Computed values

At the RPBE level, tetragonal Ga2Te5 in I4/m shows an isotropic shear modulus μ (Hill approximation) of 14.05 GPa, a polycrystalline Young's modulus (Hill) of 32.03 GPa, an elastic tensor component C11 of 31.18 GPa, an elastic tensor component C12 of -4.05 GPa and an elastic tensor component C13 of 10.76 GPa.

According to MACE-MPA-0 (machine-learned potential), rhombohedral Fe2PtNi2 in R-3m has an isotropic shear modulus μ (Hill approximation) of 67.10 GPa, a polycrystalline Young's modulus (Hill) of 179.4 GPa, an elastic tensor component C11 of 301.4 GPa, an elastic tensor component C12 of 131.9 GPa, an elastic tensor component C13 of 121.1 GPa and an elastic tensor component C33 of 296.1 GPa.

At the MACE-MPA-0+D3(BJ) (machine-learned potential) level, rhombohedral LaSc2LuO6 in R3 shows an isotropic shear modulus μ (Hill approximation) of 72.20 GPa, a polycrystalline Young's modulus (Hill) of 185.5 GPa, an elastic tensor component C11 of 286.9 GPa, an elastic tensor component C12 of 134.8 GPa, an elastic tensor component C13 of 84.01 GPa and an elastic tensor component C33 of 174.2 GPa.

According to PET-OMat-S (machine-learned potential), tetragonal Y2GaN3 in I4/mmm (at the lattice parameters of Y2InN3) has an isotropic shear modulus μ (Hill approximation) of 83.32 GPa, a polycrystalline Young's modulus (Hill) of 195.2 GPa, an elastic tensor component C11 of 246.2 GPa, an elastic tensor component C12 of 12.93 GPa, an elastic tensor component C13 of 60.24 GPa and an elastic tensor component C33 of 142.5 GPa.

According to PET-OMat-S (machine-learned potential), cubic CdAg6Cl8 in Fm-3m has an isotropic shear modulus μ (Hill approximation) of 5.90 GPa, a polycrystalline Young's modulus (Hill) of 16.75 GPa, an elastic tensor component C11 of 42.05 GPa, an elastic tensor component C12 of 31.56 GPa, an elastic tensor component C13 of 29.73 GPa and an elastic tensor component C33 of 43.99 GPa.

At the optB88-vdW level, Cd2AsI in R3m (remark: doubtful) shows an isotropic shear modulus μ (Hill approximation) of 8.59 GPa, a polycrystalline Young's modulus (Hill) of 23.43 GPa, an elastic tensor component C11 of 58.57 GPa, an elastic tensor component C12 of 36.98 GPa, an elastic tensor component C13 of 11.91 GPa and an elastic tensor component C33 of 37.59 GPa.

At the MACE-MPA-0 (machine-learned potential) level, hexagonal K2Zn3N2Te in P6/mmm shows an isotropic shear modulus μ (Hill approximation) of 9.14 GPa, a polycrystalline Young's modulus (Hill) of 25.36 GPa, an elastic tensor component C11 of 74.97 GPa, an elastic tensor component C12 of 63.06 GPa, an elastic tensor component C13 of 13.11 GPa and an elastic tensor component C33 of 45.89 GPa.

At the PET-OMat-S (machine-learned potential) level, rhombohedral Pb3Ge2Se5 in R-3m shows an isotropic shear modulus μ (Hill approximation) of 27.55 GPa, a polycrystalline Young's modulus (Hill) of 69.37 GPa, an elastic tensor component C11 of 80.08 GPa, an elastic tensor component C12 of 22.98 GPa, an elastic tensor component C13 of 37.66 GPa and an elastic tensor component C33 of 76.14 GPa.

According to PET-OMat-S (machine-learned potential), monoclinic SnSi2Ge3 in Cc has an isotropic shear modulus μ (Hill approximation) of 42.03 GPa, a polycrystalline Young's modulus (Hill) of 102.5 GPa, a highest Γ-point phonon frequency of the simulation cell of 382.8 cm⁻¹ and an energy difference ΔE with respect to the Imm2 ordered configuration of -3.099 meV per atom.

At the PET-OMAD-S (machine-learned potential) level, monoclinic SnGeSiN4 in Cm shows an isotropic shear modulus μ (Hill approximation) of 157.4 GPa and a polycrystalline Young's modulus (Hill) of 384.7 GPa.

According to SevenNet-0 (machine-learned potential), Cs4NiAs2Cl12 in R-3m has an isotropic shear modulus μ (Hill approximation) of 4.03 GPa, a polycrystalline Young's modulus (Hill) of 10.63 GPa, an elastic tensor component C11 of 18.89 GPa, an elastic tensor component C12 of 7.58 GPa, an elastic tensor component C13 of 4.86 GPa and an elastic tensor component C33 of 16.92 GPa.

According to SevenNet-l3i5+D3(BJ) (machine-learned potential), rhombohedral ordered In0.5Ga0.5Se in R3m has an isotropic shear modulus μ (Hill approximation) of 12.36 GPa, a polycrystalline Young's modulus (Hill) of 32.45 GPa, an elastic tensor component C11 of 67.83 GPa, an elastic tensor component C12 of 33.74 GPa, an elastic tensor component C13 of 10.31 GPa and an elastic tensor component C33 of 37.02 GPa.

According to MACE-MPA-0 (machine-learned potential), rhombohedral ordered Mg0.2Zn0.8O in R3m has an isotropic shear modulus μ (Hill approximation) of 43.23 GPa, a polycrystalline Young's modulus (Hill) of 116.5 GPa, an elastic tensor component C11 of 202.6 GPa, an elastic tensor component C12 of 97.62 GPa, an elastic tensor component C13 of 81.87 GPa and an elastic tensor component C33 of 214.8 GPa.

At the PET-OMat-S (machine-learned potential) level, orthorhombic Pt5PdGe2Si in Amm2 shows an isotropic shear modulus μ (Hill approximation) of 40.78 GPa, a polycrystalline Young's modulus (Hill) of 113.7 GPa, a νH of 0.394, a longitudinal sound velocity vl (polycrystalline) of 3.944 km s⁻¹, a S-wave velocity of the polycrystalline material of 1.651 km s⁻¹ and a Debye temperature from elastic constants of 223.1 K.

At the PET-OMat-S (machine-learned potential) level, rhombohedral CdCoSe2 in R3m shows an isotropic shear modulus μ (Hill approximation) of 16.98 GPa, a polycrystalline Young's modulus (Hill) of 45.76 GPa, an elastic tensor component C11 of 73.87 GPa, an elastic tensor component C12 of 36.80 GPa, an elastic tensor component C13 of 36.22 GPa and an elastic tensor component C33 of 84.62 GPa.

At the PET-MAD-S 1.6 (machine-learned potential) level, orthorhombic ordered In0.75Al0.25P0.5Sb0.5 in Amm2 shows an isotropic shear modulus μ (Hill approximation) of 25.91 GPa, a polycrystalline Young's modulus (Hill) of 67.13 GPa, a νH of 0.295, an estimated Vickers hardness (empirical correlation) of 3.913 GPa, a longitudinal sound velocity vl (polycrystalline) of 4.264 km s⁻¹ and a S-wave velocity of the polycrystalline material of 2.298 km s⁻¹.

According to MACE-MPA-0 (machine-learned potential), monoclinic ordered ZnS0.75Te0.25 in Cm has an isotropic shear modulus μ (Hill approximation) of 26.16 GPa and a polycrystalline Young's modulus (Hill) of 68.36 GPa.

According to EAM (force field), Fe2PdPt3Ni2 in Pmmm has an isotropic shear modulus μ (Hill approximation) of 54.13 GPa, a polycrystalline Young's modulus (Hill) of 149.2 GPa, a νH of 0.378, a longitudinal sound velocity vl (polycrystalline) of 4.302 km s⁻¹, a S-wave velocity of the polycrystalline material of 1.903 km s⁻¹ and a Debye temperature from elastic constants of 273.5 K.

According to PET-OMat-S (machine-learned potential), HfMoSi2C4 in P3m1 has an isotropic shear modulus μ (Hill approximation) of 59.24 GPa, a polycrystalline Young's modulus (Hill) of 160.4 GPa, an elastic tensor component C11 of 313.5 GPa, an elastic tensor component C12 of 112.2 GPa, an elastic tensor component C13 of 105.5 GPa and an elastic tensor component C33 of 371.1 GPa.

According to SevenNet-0 (machine-learned potential), rhombohedral La2PbTiO6 in R-3 has an isotropic shear modulus μ (Hill approximation) of 36.18 GPa, a polycrystalline Young's modulus (Hill) of 96.57 GPa, an elastic tensor component C11 of 194.5 GPa, an elastic tensor component C12 of 105.1 GPa, an elastic tensor component C13 of 44.53 GPa and an elastic tensor component C33 of 135.5 GPa.

At the r2SCAN level, pyrite-type OsS2 in Pa-3 shows an isotropic shear modulus μ (Hill approximation) of 151.7 GPa, a polycrystalline Young's modulus (Hill) of 366.6 GPa, an elastic tensor component C11 of 491.6 GPa, an elastic tensor component C12 of 68.69 GPa, an elastic tensor component C44 of 121.1 GPa and a νH of 0.209.

According to MACE-MPA-0 (machine-learned potential), rhombohedral MgAl in R-3m has an isotropic shear modulus μ (Hill approximation) of 24.02 GPa, a polycrystalline Young's modulus (Hill) of 62.82 GPa, an elastic tensor component C11 of 79.22 GPa, an elastic tensor component C12 of 38.94 GPa, an elastic tensor component C13 of 37.82 GPa and an elastic tensor component C33 of 105.6 GPa.

At the GFN1-xTB (tight binding) level, rhombohedral ordered Sn0.1Si0.9 in R3m shows an isotropic shear modulus μ (Hill approximation) of 38.17 GPa, a polycrystalline Young's modulus (Hill) of 98.58 GPa, an elastic tensor component C11 of 132.6 GPa, an elastic tensor component C12 of 52.91 GPa, an elastic tensor component C13 of 45.84 GPa and an elastic tensor component C33 of 154.7 GPa.

According to WC, α-Sn has an isotropic shear modulus μ (Hill approximation) of 21.90 GPa, a polycrystalline Young's modulus (Hill) of 56.09 GPa, an elastic tensor component C11 of 63.15 GPa, an elastic tensor component C12 of 32.35 GPa, an elastic tensor component C44 of 27.73 GPa and a νH of 0.281. Experimentally, Sn (Fd-3m) has a C11 of 69 GPa (gray tin, 300 K), a C12 of 33 GPa (inelastic neutron scattering data) and a C44 of 36.2 GPa (gray tin, 300 K). Experimentally, Sn (I41/amd) has a Young's modulus of 49.9 GPa (cast). Experimentally, Sn (tetragonal, I41/amd) has a Poisson's ratio of 0.33 (298 K). Experimentally, Sn (β (tetragonal), I41/amd) has a shear modulus of 20.6 GPa.